Calculated properties

Formula; Symmetry; System; Theory; Volume [Å3/atom]; experiment
L12 MnNi3; Pm-3m; -; DFT-PBE; 11.4; volume = 11.60 Å³/atom (diffraction)
CuGaO2; I4mm; at 16 GPa; PBE+D3(BJ); 10.5; CuGaO2 (R-3m) at ambient pressure: volume = 11.32 Å³/atom (diffraction)
GeSb2Se4; I-4m2; at 3 GPa; PET-OMAD-S (machine-learned potential); 24.1; -
Si3As4; P31c; -1.2% biaxial strain in the (0001) plane; DFT-PBEsol; 22.3; -
Fe2CoNi; P-6m2; +2% biaxial strain in the (11-20) plane; MEAM (force field); 11.7; -
B11 TiAg; P4/nmm; +0.75% biaxial strain in the (001) plane; PET-OMAD-S (machine-learned potential); 16.6; unstrained TiAg (P4/mmm): volume = 17.17 Å³/atom (diffraction)
CoNiSi4; P4/mmm; -1.2% biaxial strain in the (001) plane; GFN1-xTB (tight binding); 14.1; -
ordered SnS0.2Se1.8; P3m1; -; PBE+D3(BJ); 25.3; -
CrN; I4/mmm; -; DFT-PBEsol; 8.5; CrN (Fm-3m): volume = 8.92 Å³/atom (diffraction)
Sr2HfTiO6; Amm2; -; SevenNet-l3i5 (machine-learned potential); 13.4; -
ordered AlTe0.5Se0.5; R3m; -; r²SCAN+D3(BJ); 28.1; -
Mo2Cr2CN3; P3m1; +1.5% biaxial strain in the (10-10) plane; PET-OMat-S (machine-learned potential); 9.5; -
Sr2TaPbO6; P4/mmm; at 5 GPa; PET-OMAD-S (machine-learned potential); 14.4; -
LiFeZr2O6; Pmm2; at 8 GPa; DFT-PBEsol; 11.5; -
tetragonal K2SnCl6; -; -; DFT-PBE; 30.3; volume = 27.61 Å³/atom (diffraction)
CdHgZn2Se4; P3m1; +3% biaxial strain in the (0001) plane; PET-OMAD-S (machine-learned potential); 26.3; -
Sr2HgB2O6; R-3m; -1% biaxial strain in the (0001) plane; PET-OMAD-S+D3(BJ) (machine-learned potential); 12.5; -
Lu4Ni7Ge6; Im-3m; -; DFT-PBE; 15.5; -
C14 Laves phase NbFe2; P63/mmc; +1% biaxial strain in the (0001) plane; MEAM (force field); 13.8; -
ordered W0.5Mo0.5S0.25Se1.75; P3m1; -; PBE+D3(BJ); 19.5; -
LiPdAl2; Fm-3m; -; DFT-PBE; 14.2; volume = 13.81 Å³/atom (diffraction)
defect chalcopyrite CdAl2S4; I-4; at 6 GPa; DFT-PBE; 20.6; CdAl2S4 (I-4) at ambient pressure: volume = 22.82 Å³/atom (diffraction)
ordered W0.5Mo0.5SSe; P3m1; -; PBE+D3(BJ); 18.5; -
Ti2MoCN2; P-3m1; -; DFT (r2SCAN); 9.9; -